Calculated properties

Q: What does DFT-LDA give for layered hexagonal (held flat) Al0.75Sc0.25N with Lu on 2.08% of the cation sites (stress-free, one quasi-random Al35Sc12LuN48 cell) (remark: not checked against measurements)?
A: The a-axis lattice parameter is 3.388 Å and the unit-cell parameter c is 4.213 Å.

Task: estimate the r²SCAN+rVV10 result for anatase TiO2 with 2 Al for Ti and 1 O vacancy in 8 formula units (lowest arrangement found, (101) film at 0% biaxial strain, space group P-1, the ideal anatase cell's axes) (remark: not checked against measurements; the anatase cell is partly reconstructed; for one orientation of the dopants).
Answer: cell length a 3.404 Å, lattice constant b 3.623 Å, c-axis length 10.292 Å, V_cell/Z 30.91 Å^3 and largest departure of a unit-cell angle from 90° 12.5 deg

Task: estimate the DFT-LDA result for polar Pca2₁ ZrO2 containing Y on 6.25% of cation sites together with compensating O-site vacancies on 1.56% of O sites ((001) film, biaxial strain ε = -2%, one quasi-random cation arrangement in a Zr30Y2O63 cell) (remark: not checked against measurements).
Answer: a-axis lattice parameter 5.116 Å, b 4.931 Å and unit-cell parameter c 5.135 Å

Task: estimate the DFT-LDA result for rutile TiO2 with 1 Ti replaced by Si in a supercell of 8 formula units (commensurately strained (101) thin film on MoO2, film space group P1, in the ideal rutile frame) (remark: not checked against measurements).
Answer: cell length a 4.601 Å, lattice constant b 4.814 Å, c-axis length 2.856 Å, V_cell/Z 31.58 Å^3 and largest departure of a unit-cell angle from 90° 3.1 deg

Task: estimate the DFT (PBEsol) result for Al–Ti co-doped polar o-phase HfO2 (Pca2_1) with Al on 6.25% and Ti on 3.12% of cation sites, compensated by vacancies on 1.56% of O sites (0 GPa, Hf29Al2TiO63 quasirandom supercell, single configuration) (remark: not checked against measurements).
Answer: a-axis lattice parameter 5.222 Å, b 4.986 Å and unit-cell parameter c 5.027 Å

Q: What does DFT (PBEsol) give for polar Pca2₁ Hf0.5Zr0.5O2 containing Cd on 3.12% of cation sites together with compensating O-site vacancies on 1.56% of O sites (0 GPa, Zr16Hf15CdO63 quasirandom supercell, single configuration) (remark: not checked against measurements)?
A: The a-axis lattice parameter is 5.243 Å, the b is 5.036 Å and the unit-cell parameter c is 5.076 Å.

In experiments on LiTaO3 (R3c), a = 5.159, c = 13.745 Å (powder XRD).
Q: What does r2SCAN meta-GGA give for lithium tantalate [R3c] (in the LiNbO3 structure)?
A: The a-axis length is 5.136 Å and the c-axis length is 13.798 Å.

Q: What does DFT (PBEsol) give for anatase TiO2 co-doped with 2 Ga on Ti and 2 Cl on O sites per 8 formula units (most stable configuration found, fully relaxed cell, P21 symmetry, ideal anatase axes with a ≤ b) (remark: not checked against measurements; the anatase cell is probably only metastable)?
A: The cell length a is 3.808 Å, the lattice constant b is 3.808 Å, the c-axis length is 10.529 Å, the V_cell/Z is 38.06 Å^3 and the largest departure of a unit-cell angle from 90° is 3.1 deg.